Simulation summary

compound; symmetry; method; remark; result; measured
TiFeCoNi; Pmmm; DFT (r2SCAN); -; "450 nm reflectance 60 %; 550 nm reflectance 64 %; 633 nm reflectance 61 %; 650 nm reflectance 61 %"; -
CsPbCdCl₅; C2/c; r2SCAN+rVV10; -; volume per atom 34.3 A^3/atom; -
CrCoIr₂; Cmcm; DFT (r2SCAN); -; density of states at the Fermi level 0.63 per eV per atom; -
PbNi(SeO₃)₂; Cmc2₁; r2SCAN+U shifted to the HSE06 gap; -; "index of refraction for a-polarized light (589 nm) 2.10; n (E ∥ b, λ = 589 nm) 2.09; refractive index n in the crystallographic c direction at λ = 589 nm 1.98"; -
BaIrB; P4/nmm; r2SCAN+rVV10; -; enthalpy of formation -0.48 eV per atom; -
Ti5Rh6Zn; Immm; DFT (r2SCAN); metallic, and in good metals electrons carry most of the heat; "B/G ratio 3.09; longitudinal sound velocity v_L 5.71 km/s; sound velocity v_T (shear mode) 2.71 km/s; mean sound velocity v_m 3.05 km/s; Θ_D 373 K; κ_L,min 1.0 W/m·K"; -
Au₇P₁₀I; P-31m; hybrid DFT (HSE06); -; "calculated direct gap E_g^dir 1.11 eV; calculated E_gap with SO coupling 0.82 eV; calculated SOC-corrected minimum direct gap 0.95 eV"; -
C₁₅H₁₂CdN₄O₄; P-1; r2SCAN+rVV10; -; "effective mass of electrons at an angle of 13° to the crystallographic b axis 9.2 m_e; effective electron mass at 27° to the [111] direction 22 m_e; effective electron mass at 6° to the [10−1] direction 37 m_e"; -
MoSe₂Cl₁₂; Fdd2; r2SCAN+U+rVV10; -; enthalpy of formation -0.65 eV per atom; -
Sb₂O(SO₄)₂; P4₁2₁2; r2SCAN + spin-orbit coupling; -; "magnitude of the valence-band spin splitting 0.00 meV; spin-splitting energy ΔE (CB) 37 meV"; -
La2O2Te; I4/mmm; DFT (r2SCAN); -; "magnitude of C_Q(O) 0.337 MHz; highest O NQR frequency 0.101 MHz; V_zz(Te) -0.111 ×10²¹ V/m²; asymmetry parameter of the electric field gradient at Te 0.00"; -
Ac₄N₂Te₂S; C2/m; r2SCAN+rVV10; -; "B/G ratio 1.86; longitudinal sound velocity v_L 3.43 km/s; sound velocity v_T (shear mode) 1.92 km/s; mean sound velocity v_m 2.14 km/s; Θ_D 207 K; κ_L,min 0.43 W/m·K"; -
Na₃GaP₂; Ibam; DFT (r2SCAN); -; "average partial charge on sodium by Bader partitioning 0.82 e; average partial charge on gallium by Bader partitioning 0.76 e; average partial charge on phosphorus by Bader partitioning -1.61 e"; -
Mn₂CrAl; P4/mmm; DFT (r2SCAN); -; volume per atom 14.3 A^3/atom; -
Sr2Ca6Ni; Fm-3m; DFT (r2SCAN); -; "average QTAIM atomic volume of Sr 36.1 Å³; average QTAIM atomic volume of Ca 38.5 Å³; average QTAIM atomic volume of Ni 67.0 Å³"; -
RbBa₂AcF₈; I-4m2; DFT (r2SCAN); -; volume per atom 19.6 A^3/atom; -
MgCdTe2; I-42d; r2SCAN + spin-orbit coupling; -; "SO split-off energy 0.83 eV; magnitude of the valence-band spin splitting 0.00 meV; spin-splitting energy ΔE (CB) 0.00 meV"; -
CaMg₂Ni; Cmcm; DFT (r2SCAN); -; compression modulus 44 GPa; -
ErCuW₂O₈; P2/c; DFT (r2SCAN); -; average electron effective mass 3.20 m_e; -
KCoAsO4; R-3; r2SCAN+U; -; magnetic moment 0.00 μB/atom; saturation moment per atom 0.3143 μB (powder, in a saturating field, 2 K, SQUID magnetisation)
RbFeF₄; Pbcm; r2SCAN+U; -; "V_zz(Rb) 5.02 ×10²¹ V/m²; asymmetry parameter of the electric field gradient at Rb 0.62; magnitude of C_Q(Rb) 16.2 MHz; highest Rb NQR frequency 8.62 MHz; V_zz(Fe) -8.80 ×10²¹ V/m²; asymmetry parameter of the electric field gradient at Fe 0.07"; -
Ca5Pt3; I4/mcm; DFT (r2SCAN); -; "real dielectric function ε_1(633 nm) -7.9; Im(ε) at 633 nm 14"; -
Na₂Tb₂ZrSe₆; C2/m; r2SCAN+rVV10; -; "m_e* (DOS) 1.4 m_e; 300 K effective density of conduction-band states N_C 4.2e+19 cm^-3; energy separation to the next conduction band 0.26 eV; hole mass 0.64 m_e; valence-band density-of-states effective mass 1.2 m_e; 300 K effective density of valence-band states N_V 3.4e+19 cm^-3"; -
Co₂Be; I4/mmm; DFT (r2SCAN); -; "μ_Co 1.54 μ_B; μ_Be -0.09 μ_B"; -
BiMgO₃; R3; DFT (r2SCAN); -; "elastic constant C11 217 GPa; elastic constant C12 104 GPa; elastic constant C13 71.2 GPa; elastic constant C33 187 GPa; elastic constant C44 59.4 GPa; elastic constant C14 5.4 GPa"; -
Ac₂TiP₂N₆; R-3m; DFT (r2SCAN); -; "effective mass of conduction electrons within the a–b plane 0.98 m_e; electron effective mass along the c axis 4.1 m_e"; -
FeNi₉Si₂; P4/mmm; DFT (r2SCAN); metallic, and in good metals electrons carry most of the heat; "B/G ratio 2.00; longitudinal sound velocity v_L 6.74 km/s; sound velocity v_T (shear mode) 3.69 km/s; mean sound velocity v_m 4.12 km/s; Θ_D 559 K; κ_L,min 1.6 W/m·K"; -
WMo₂Se₂S₄; P3m1; r2SCAN+rVV10 shifted to the HSE06 gap; -; "calculated optical absorption onset relative to E_g 0.78 eV; direct-transition absorption onset at α = 10 × 10⁴ cm⁻¹ 2.16 eV; ideal solar cell efficiency η (thickness L = 0.5 μm, direct absorption) 13.4 %"; -
ScMg₃Zn₈; R3m; DFT (r2SCAN); -; calculated bandgap energy 0.00 eV; -
SrCdTc₂O₈; I-4; DFT (r2SCAN); -; "m_e* (DOS) 0.83 m_e; 300 K effective density of conduction-band states N_C 1.9e+19 cm^-3; energy separation to the next conduction band of the same spin 0.27 eV; exchange splitting between the conduction band minima of the two spin channels 0.28 eV; hole mass 7.0 m_e; valence-band density-of-states effective mass 13 m_e"; -
Mg₇Ga₂; P-31m; DFT (r2SCAN); -; "real dielectric function ε_1(633 nm) -34; Im(ε) at 633 nm 17"; -
Sm₂Co(SO₄)₂(TeO₃)₂; P-1; r2SCAN+U; -; "Te 5p orbital occupancy per atom 1.9; DOS-weighted average of E − E_VBM over occupied Te 5p states -4.41 eV; S 3p orbital occupancy per atom 1.2; DOS-weighted average of E − E_VBM over occupied S 3p states -7.13 eV; O 2p orbital occupancy per atom 4.9; DOS-weighted average of E − E_VBM over occupied O 2p states -3.38 eV"; -